Within SevenNet-l3i5 (machine-learned potential), KNi2Se2 (space group I4/mmm) is found to have a volume per atom of 20.4 Å³/atom. In the lab, KNi2Se2 (I4/mmm) shows a volume of 20.49 Å³/atom (300 K, diffraction).